Calculated properties

trigonal BaLaCd2Ge2 (P-3m1, no. 164) by r²SCAN -> smallest principal value of the plasma frequency tensor 0.86 eV, largest plasma energy ħω_p along any direction 2.68 eV, root-mean-square Fermi speed ⟨v_F²⟩^(1/2) 3.14 10⁵ m/s, resistivity scaling figure of merit ρ0 × λ 33.2 10⁻¹⁶ Ω m², ρ0λ along the optimal transport axis 23.8 10⁻¹⁶ Ω m², resistivity scaling figure of merit ρ0 × λ (worst axis) 159.6 10⁻¹⁶ Ω m²
tetragonal ZrGeTe (P4/nmm, no. 129) by r²SCAN -> electrical resistivity at 300 K 20.3 μΩ cm [measured: resistivity 50 μΩ cm (tetragonal ZrSiS-type (PbFCl-type), single crystal, in the basal plane, 300 K, four-point ac resistivity)]
orthorhombic Pd3Ga2Al3Si (Imm2, no. 44) by r2SCAN, for the best-conducting or the mean polarisation -> lowest plasmon energy ħω_p (highest-conductivity or averaged polarization) 17.00 eV
orthorhombic Rb2WMo2O10 (P212121, no. 19) by r²SCAN -> E_f -2.25 eV per atom
cubic CsMg2InF6 (Fm-3m, no. 225) by HSE06 -> calculated minimum direct energy gap 5.32 eV
hexagonal silver monofluoride (AgF) (P63/mmc, no. 194) by r²SCAN -> calculated minimum direct energy gap 0.65 eV [measured: AgF (Fm-3m): smallest direct gap 4.63 eV (single crystal, direct transition at zone centre)]
hexagonal Li2IrPt (P-6m2, no. 187) by r2SCAN+rVV10, from the Fermi surface -> average plasma frequency ωp 6.92 eV
trigonal Ag2BaS2 (P-3m1, no. 164) by r2SCAN+rVV10 -> crystal density 5.86 g/cm3, cohesive energy 4.00 eV per atom
Rb2Tl2TiO4 (P21/c) by r2SCAN+rVV10 -> E_f -1.95 eV per atom
trigonal Na3BaSrN (P3m1, no. 156) by r²SCAN -> electrical resistivity at 300 K 10.1 μΩ cm
orthorhombic ordered Na0.5Li0.5BeF3 (Pbca, no. 61) by r²SCAN -> E_f -3.37 eV per atom
hexagonal SrAgAs (P63/mmc, no. 194) by r²SCAN -> crystal density 6.01 g/cm3, cohesive energy 3.43 eV per atom